According to rev-vdW-DF2, PbCuSTe [No. 160] has a volume of 24.9 Å³ per atom.
According to SevenNet-l3i5 (machine-learned potential), YTaO4 [P-4m2] (at 2.5 GPa) has a volume of 11.4 Å³ per atom. In the lab, YTaO4 (P2/c) at ambient pressure shows a volume of 12.22 Å³/atom (diffraction).
According to PBEsol+D3, Li6S2HI [No. 5] (ε_biax = +3% in the (001) plane) has a volume of 17.8 Å³ per atom.
According to PBEsol, rocksalt SnTe [No. 225] (+2.4% [110] uniaxial strain) has a volume of 31.4 Å³ per atom. Measurements on unstrained SnTe (Fm-3m) find a volume of 31.55 Å³/atom (diffraction).
According to PBEsol, GaScN2 [No. 156] has a volume of 12.8 Å³ per atom.
According to PBEsol, W8TiHf3 [No. 160] (-1.6% [0001] uniaxial strain) has a volume of 17.6 Å³ per atom.
According to SevenNet-0 (machine-learned potential), bcc Au has a volume of 18.3 Å³ per atom. In experiments on Au (Fm-3m), the volume is 16.96 Å³/atom (diffraction).
According to PBEsol, Hg2Sb2Te5 [No. 164] (P-3m1 ordered phase, 29% dissimilar pairs) has a volume of 29.3 Å³ per atom.
According to PBEsol, antifluorite Na2Se has a volume of 26.0 Å³ per atom. Experimentally, it has a volume of 26.31 Å³/atom (diffraction).
According to r2SCAN+rVV10, GeZnO2 [No. 99] has a volume of 14.3 Å³ per atom.
According to MACE-MPA-0 (machine-learned potential), Heusler AlRu2Ti [No. 225] has a volume of 14.3 Å³ per atom.
At the PBEsol level, Zn2SrSb2 [No. 164] (+1.5% [11-20] uniaxial strain) shows a volume of 26.6 Å³ per atom. As measured, unstrained Zn2SrSb2 (P-3m1) has a volume of 27.06 Å³/atom (diffraction).
According to PBE, HgCdSe2 [P3m1] has a volume of 30.2 Å³ per atom.
According to PET-OMat-S (machine-learned potential), BiTlS2 [No. 166] (ε_biax = +1.5% in the (0001) plane) has a volume of 28.1 Å³ per atom. In experiments on unstrained BiTlS2 (R-3m), the volume is 26.59 Å³/atom (295 K, diffraction).
According to PBE, Pt3NiGe2Si2 [Pm] (+1.6% biaxial strain in the (010) plane) has a volume of 15.6 Å³ per atom.
At the LDA level, YNaAsBr [No. 160] (ε_biax = +2% in the (0001) plane) shows a volume of 25.9 Å³ per atom.
At the PBE level, Mg3SSe2 [No. 156] shows a volume of 25.6 Å³ per atom.
At the PBEsol level, In8PAs7 [I-42m] (at 2 GPa) shows a volume of 27.0 Å³ per atom.
According to PBE, Al2PAs [No. 160] (ε_biax = -1.2% in the (0001) plane) has a volume of 21.8 Å³ per atom.
According to PET-OMat-S (machine-learned potential), Ge5Si3 [R3m] (+1.5% biaxial strain in the (0001) plane) has a volume of 23.0 Å³ per atom.
At the PBEsol level, omega-phase Nb shows a volume of 17.8 Å³ per atom. In the lab, Nb (Im-3m) shows a volume of 17.98 Å³/atom (diffraction).
According to PBE, TiZrHfN3 [No. 44] has a volume of 11.2 Å³ per atom.
According to r²SCAN, BiHg2Br [No. 166] (pressure: 6 GPa) has a volume of 26.6 Å³ per atom.
According to PET-MAD-S 1.6+D3(BJ) (machine-learned potential), CdK2F2Cl2 [No. 123] has a volume of 25.1 Å³ per atom.
According to PBE, MoWN2 [No. 9] has a volume of 10.2 Å³ per atom.
According to PBE, Mn4H5 [No. 111] has a volume of 7.6 Å³ per atom.
According to SevenNet-0 (machine-learned potential), Pb3CdS4 [Pmmm] (+2% biaxial strain in the (001) plane) has a volume of 26.1 Å³ per atom.
According to PET-OMAD-S+D3(BJ) (machine-learned potential), Li3OCl [Pm-3m] has a volume of 10.8 Å³ per atom.
At the SevenNet-0 (machine-learned potential) level, HfRhGe [P-62m] (+1% biaxial strain in the (0001) plane) shows a volume of 16.7 Å³ per atom.
At the r²SCAN level, Ge3Si3N8 [Pm] shows a volume of 11.4 Å³ per atom.
According to LDA, HfZrSi2O8 [I-4m2] has a volume of 10.6 Å³ per atom.
At the MACE-MPA-0 (machine-learned potential) level, GeHfO4 [Cmmm] shows a volume of 11.2 Å³ per atom. As measured, GeHfO4 (I41/a) has a volume of 10.34 Å³/atom (diffraction).